First-principles data

RhCo (Imma) | MACE-MPA-0 (machine-learned potential) | transverse speed of sound in a polycrystal 3.384 km/s | elastic Debye temperature 477.8 K
Pb2CGe (P3m1) | PBEsol | density 9.449 g/cm³ | mean distance to the nearest neighbour 2.385 Å | lattice constant a 3.381 Å | lattice constant c 17.71 Å | mean distance from the Pb site to its first shell of neighbours 2.718 Å
kyanite (Al2SiO5) | LDA | calculated smallest direct gap 5.829 eV [measured: band gap = 9.4 eV (kyanite, 300 K, normal-incidence specular reflectance)]
B1 NaF | r²SCAN | hole mass (harmonic mean over directions) 2.430 m_e | melting point 1280 K [measured: melting point = 996 °C (villiaumite)]
ScFeGe (P-62m), -0.5% biaxial strain in the (10-10) plane | PBE (remark: doubtful) | magnetic moment 0.60 μB/atom
ZnTe (P6422) | PBE | lowest optical phonon at the zone centre (negative if imaginary) 39.11 cm⁻¹
CdGeN2 (R3m), at 12 GPa | PBEsol (remark: doubtful) | density of states within about 0.2 eV of the Fermi level 0.084 states/eV per atom
FeP (Pnma), on the lattice of FeAs | PBE | density of states within about 0.4 eV of the Fermi level 0.523 states/eV per atom | largest spin moment on one atom 1.031 μB [measured: unstrained FeP (MnP-type orthorhombic, helimagnetic, Pnma): ordered moment = 0.46 μB (for Fe, neutron diffraction)]
SnCdSe2, 2D sheet | rSCAN (remark: doubtful) | ionization potential 5.74 eV
Mg4ZrSnO8 (P2/m) | r²SCAN | electron effective mass 0.48 m_e
In2GaAl2P5 (R3m), +1.2% uniaxial strain along [1-100] | GFN1-xTB (tight binding) | energy relative to the unstrained cell 0.888 meV/atom | uniaxial stress, positive in tension 1.032 GPa
FePtNi2 (Pmmm) | r²SCAN+rVV10 | density of states within about 0.2 eV of the Fermi level 0.774 states/eV per atom | mean Fermi velocity 3.344 10⁵ m/s | spin polarisation near the Fermi level -58.11 % | largest spin moment on one atom 3.138 μB
cubic BaSnO3 (Pm-3m), +1.5% uniaxial strain along [110], other dimensions held | PBEsol | lowest optical phonon at the zone centre (negative if imaginary) 115.1 cm⁻¹
C54 TiSi2, +0.5% biaxial strain in the (001) plane | PBE | density of states within about 0.2 eV of the Fermi level 0.372 states/eV per atom | energy relative to the unstrained cell 0.461 meV/atom | mean in-plane stress, positive in tension 1.598 GPa
MgZnO2 (R-3m), -2.4% biaxial strain in the (0001) plane | revPBE | energy relative to the unstrained cell 12.57 meV/atom | mean in-plane stress, positive in tension -8.560 GPa
GeSiO4 (Cmmm), +1% biaxial strain in the (001) plane | PBEsol | volume 8.8 Å³/atom
NaBi (P4/mmm), at 1 GPa | PBE (remark: without LO-TO splitting) | highest zone-center phonon 164 cm-1
2H-GaAgO2 (P63/mmc) | r²SCAN (remark: without LO-TO splitting) | highest zone-center phonon 699 cm-1 [measured: GaAgO2 (3-layer polytype, R-3m): highest zone-centre phonon = 674 cm⁻¹ (powder, Raman)]
BaPbHf2O6 (I4mm) | PBE (remark: doubtful) | hole mass (harmonic mean over directions) 1.395 m_e
FeNiB (Fmmm), -1.5% biaxial strain in the (100) plane | PBEsol | volume 8.4 Å³/atom
MnFe (Pm-3m) | LDA | volume 10.3 Å³/atom
ZrO2 (P42/nmc) | r²SCAN | energy relative to the fluorite structure -29.52 meV/atom
In2AlP2As (P3m1) | PBEsol | elastic constant C13 38.59 GPa | elastic constant C33 131.0 GPa | elastic constant C44 29.69 GPa
Mn5O8 (C2/m), -1.2% uniaxial strain along [010] | PBEsol (remark: doubtful: this method may have relaxed the cell to another structure than the given one) | longest distance from O to its first shell of neighbours 2.075 Å | mean transverse strain 0.306 %
GaAl2PAs2 (Cm), -1.5% biaxial strain in the (001) plane | AM05 | hole mass (harmonic mean over directions) 0.234 m_e
Li8SrCaB4O12 (P2/m) | PBE | lattice constant a 8.386 Å | lattice constant b 3.551 Å | lattice constant c 9.253 Å | density 2.522 g/cm³ | mean distance to the nearest neighbour 1.653 Å | β of the conventional cell 91.28 °
fluorite TiO2 (Fm-3m) | LAK | calculated band gap 1.70 eV [measured: TiO2 (anatase, I41/amd): band gap = 3.2 eV]
CoCu (Cmmm) | TPSS | volume 11.2 Å³/atom
SrHg2As2 (I4/mmm), on the lattice of BaHg2As2 | LDA | density of states within about 0.2 eV of the Fermi level 0.468 states/eV per atom
B2AlP2Sb (P3m1) | PBE | elastic constant C13 41.21 GPa | elastic constant C33 251.6 GPa | elastic constant C44 57.43 GPa | Poisson's ratio (Hill average) 0.214 | Vickers hardness (empirical estimate) 10.61 GPa | longitudinal speed of sound in a polycrystal 7.147 km/s
AlCrO3 (R3c) | PBE+U | volume 9.5 Å³/atom
Cd4Hg2SeS5 (P3m1), +4.5% biaxial strain in the (11-20) plane | revPBE+D3(BJ) (remark: doubtful: it includes the strain energy of another functional's geometry) | energy relative to the unstrained cell 20.85 meV/atom